First-principles data

DFT-PBEsol predicts that TiVO$_{4}$ (space group P$\bar{4}$2$_{1}$m, No. 113) (-1% uniaxial strain along [001]) has a calculated band gap of 0.00 eV. DFT-PBEsol predicts that ordered AgCl$_{0.5}$I$_{0.5}$ (space group R$\bar{3}$m, No. 166) has a calculated band gap of 0.48 eV. DFT (LDA) gives Cs$_{2}$AuTlI$_{6}$ (space group P4/mmm, No. 123) (at 8 GPa) a calculated band gap of 0.00 eV. HSE06@PBE predicts that ordered In$_{0.25}$Ga$_{0.125}$Al$_{0.625}$N (space group P3m1, No. 156) (-0.8% biaxial strain in the (0001) plane) has a calculated band gap of 1.97 eV. PBEsol+D3(BJ) gives bcc Sr (+1.6% biaxial strain in the (001) plane, other dimensions held) a calculated band gap of 0.00 eV. Experiment gives unstrained Sr (phase not stated) a band gap of 0 eV (metallic, no gap). GFN1-xTB (tight binding) gives ordered Sn$_{0.125}$Si$_{0.875}$ (space group P$\bar{4}$3m, No. 215) (+1% biaxial strain in the (001) plane) a calculated band gap of 0.00 eV. GFN1-xTB (tight binding) predicts that ordered W$_{0.75}$Mo$_{0.25}$S$_{2}$ (space group Pmm2, No. 25) (+1.6% biaxial strain in the (010) plane) has a calculated band gap of 1.09 eV. As measured, W0.75Mo0.25S2 (alloy, P63/mmc) has a band gap of 2.27 eV (1 layer, 300 K, scanning tunnelling spectroscopy). optB88-vdW gives AlCu (space group R$\bar{3}$m, No. 166) (-3% biaxial strain in the (0001) plane) a calculated band gap of 0.00 eV. Experiment gives unstrained AlCu (body-centered orthorhombic) a band gap of 0 eV (metallic, no gap). DFT-r2SCAN gives MoReS$_{3}$Te (space group P3m1, No. 156) (-1.5% biaxial strain in the (0001) plane) a calculated band gap of 0.00 eV. PBE+D3(BJ) gives hexagonal H$_{2}$CdO$_{2}$ (-2.4% biaxial strain in the (0001) plane) a calculated band gap of 1.76 eV. In the lab, H2CdO2 (P-3m1) shows a band gap of 4.45 eV (nanostructure, 40 nm, optical absorption). DFT-HSE06 gives ordered Sn$_{0.875}$Si$_{0.125}$ (space group P$\bar{4}$3m, No. 215) a calculated band gap of 0.00 eV. DFT-PBE predicts that TiScO$_{3}$ (space group R3c, No. 161) (on the lattice of TiInO3) has a calculated band gap of 0.00 eV.